Simulation summary

Within SCAN, SrMo$_{2}$Si$_{2}$C (P4/mmm) (applied [100]–[001] shear of +2.4%) is found to have a near-Fermi-level density of states (DOS, window half-width ≈ 0.2 eV) of 0.403 states/eV per atom.
Within LAK, Ga2Al2N3As (P3m1) (+3% biaxial strain in the (0001) plane, other dimensions held) is found to have a near-Fermi-level density of states (DOS, window half-width ≈ 0.2 eV) of 0.075 states/eV per atom.
Within EAM (force field), MgTi$_{5}$Al$_{2}$ intermetallic (Cmmm) is found to have a bulk modulus K of 79 GPa.
tetragonal silver indium sulfide (biaxial ε$_{∥}$ = -4.5%, (001) plane) was studied in HSE06 hybrid DFT, where its calculated band gap equals 1.46 eV. In experiments on unstrained AgInS2 (chalcopyrite, I-42d), the band gap is 1.9 eV (298 K, low-temperature form).
Hg$_{3}$S$_{2}$Te (Imm2) was studied in r2SCAN meta-GGA, where its ΔE$_{f}$ equals -0.20 eV atom⁻¹.
indium aluminum phosphide (InAl$_{4}$P$_{5}$) (I$\bar{4}$m2) was studied in MACE-MPA-0 (machine-learned potential), where its bulk modulus K equals 91 GPa.
Al5P4Sb (Imm2) was studied in r²SCAN+D4, where its volume per atom equals 21.9 A^3/atom.
Within EAM (force field), Ag$_{5}$Cu intermetallic (P$\bar{3}$m1) is found to have a G$_{VRH}$ of 33.05 GPa, a Young's modulus E in the Hill approximation of 90.10 GPa, a c$_{11}$ of 168.3 GPa, a c$_{12}$ of 87.36 GPa, a c$_{13}$ of 75.40 GPa and a c$_{33}$ of 172.5 GPa.
ScZrV2Bi2 (I4mm) was studied in rev-vdW-DF2, where its ΔE$_{f}$ equals -0.15 eV atom⁻¹.
Within r2SCAN meta-GGA, HfSi$_{2}$GeSe$_{8}$ (Cmm2) is found to have a ρ$_{calc}$ of 5.628 g cm⁻³, a mean distance to the closest neighbouring atom of 2.464 Å, a cell parameter a of 8.514 Å, a cell length b of 8.612 Å and a cell length c of 7.557 Å.
YZnPO (R$\bar{3}$m) (applied [1$\bar{1}$00]–[11$\bar{2}$0] shear of +6.75%) was studied in PET-MAD-S 1.6+D3(BJ) (machine-learned potential) (remark: without LO-TO splitting), where its highest optical phonon frequency at Γ equals 465 1/cm.
GaGe$_{2}$SbSe$_{5}$ (P3m1) was studied in r²SCAN+rVV10, where its ΔE$_{f}$ equals -0.28 eV atom⁻¹.
Within DFT (PBEsol), GaInSb$_{2}$Te$_{6}$ (Imm2) is found to have a near-Fermi-level density of states (DOS, window half-width ≈ 0.2 eV) of 0.447 states/eV per atom, a G$_{VRH}$ of 12.35 GPa, a Young's modulus E in the Hill approximation of 34.27 GPa, a Hill-averaged Poisson ratio of 0.387, a speed of sound (longitudinal, polycrystalline) of 3.152 km s⁻¹ and a polycrystalline transverse sound velocity of 1.353 km s⁻¹.
wolframite-type gallium tantalate (-1% [100] uniaxial strain) was studied in DFT (PBEsol), where its volume per atom equals 10.6 A^3/atom.
CoNiZn$_{2}$ intermetallic (P4/mmm) was studied in PET-OMat-S (machine-learned potential), where its volume per atom equals 11.9 A^3/atom.
Li2ZnF4 (I4/mmm) was studied in B3PW91, where its calculated direct band gap equals 7.999 eV.
Within HSE06 hybrid DFT, YInSTe (R3m) is found to have an elastic Debye temperature θ$_{D}$ of 174.7 K.
TiNbMoSi5 (P4/mmm) was studied in HSEsol, where its volume per atom equals 14.1 A^3/atom.
Within SevenNet-l3i5 (machine-learned potential), SrAu$_{2}$Zn intermetallic (R$\bar{3}$m) is found to have a G$_{VRH}$ of 15.60 GPa, a Young's modulus E in the Hill approximation of 42.48 GPa, a c$_{11}$ of 82.34 GPa, a c$_{12}$ of 51.22 GPa, a c$_{13}$ of 34.83 GPa and a c$_{33}$ of 63.37 GPa.
Within r2SCAN meta-GGA, Al$_{2}$SbAs (P4/mmm) (+2.4% [110] uniaxial strain) is found to have a near-Fermi-level density of states (DOS, window half-width ≈ 0.2 eV) of 0.486 states/eV per atom, an average Fermi velocity of 6.066 10⁵ m/s and a stress along the uniaxial loading direction (positive for tension) of 2.623 GPa.
titanium copper germanide (Ti$_{2}$CuGe) (P4/mmm) (biaxially strained by +1% in the (001) plane, cell otherwise fixed) was studied in r2SCAN meta-GGA (remark: doubtful: differences from other cells or methods may come from unequal k-meshes, smearings or other settings), where its frequency of the lowest Γ-point optical mode (negative values denote imaginary frequencies) equals 110.6 1/cm.
Within DFT-LDA, Ta3Pd2 (I4/mmm) (+2% biaxial strain in the (001) plane) (remark: doubtful) is found to have a strain energy per atom of 12.02 meV atom⁻¹.
Within HSE12s, Zn5S3SeTe (R3m) (+1.5% biaxial strain in the (10-10) plane) is found to have a volume per atom of 22.7 A^3/atom.
Within PET-MAD-S 1.6+D3(BJ) (machine-learned potential), magnesium sulfide (P4$_{2}$/mnm) (biaxial ε$_{∥}$ = -2%, (110) plane) is found to have a volume per atom of 22.9 A^3/atom. Experiment gives unstrained MgS (Fm-3m) a volume of 17.61 Å³/atom (diffraction).
Within HSE06 hybrid DFT, yttrium nickel boride (YNiB$_{2}$) (Amm2) (at 4 gigapascals) is found to have a near-Fermi-level density of states (DOS, window half-width ≈ 0.2 eV) of 0.366 states/eV per atom and an average Fermi velocity of 3.865 10⁵ m/s.
Within r²SCAN+SOC, Ta$_{2}$Co intermetallic (I4/mcm) (biaxial ε$_{∥}$ = -1%, (001) plane) is found to have a near-Fermi-level density of states (DOS, window half-width ≈ 0.2 eV) of 0.821 states/eV per atom, a strain energy per atom of 4.502 meV atom⁻¹ and an average in-plane normal stress (+ tensile, − compressive) of -4.722 GPa.
Within DSH+SOC, La$_{4}$S$_{2}$TeSeH$_{4}$ (C2/m) (biaxially strained by +1.5% in the (010) plane, cell otherwise fixed) is found to have a calculated band gap of 2.91 eV.
Ba$_{5}$SSe$_{4}$ (Immm) (+2.4% [010] uniaxial strain) was studied in r2SCAN meta-GGA, where its distance from sulfur to the furthest atom in its first coordination sphere equals 3.383 Å and its ⟨ε$_{⊥}$⟩ equals -0.322 %.
strontium tungsten molybdenum oxide (Sr$_{2}$WMoO$_{8}$) (I$\bar{4}$) was studied in vdW-DF-cx+U (remark: doubtful), where its m$_{e}$* equals 3.03 mₑ.
NiGeSb (R$\bar{3}$m) was studied in PET-OMat-S (machine-learned potential), where its volume per atom equals 20.0 A^3/atom.
Within TPSS, niobium molybdenum silicide (NbMoSi) (Ima2) is found to have a near-Fermi-level density of states (DOS, window half-width ≈ 0.2 eV) of 0.826 states/eV per atom.
HfNiAl$_{5}$ intermetallic (P4/mmm) was studied in PET-OMat-S (machine-learned potential), where its G$_{VRH}$ equals 60.54 GPa, its Young's modulus E in the Hill approximation equals 152.8 GPa, its c$_{11}$ equals 200.9 GPa, its c$_{12}$ equals 40.79 GPa, its c$_{13}$ equals 73.26 GPa and its c$_{33}$ equals 189.3 GPa.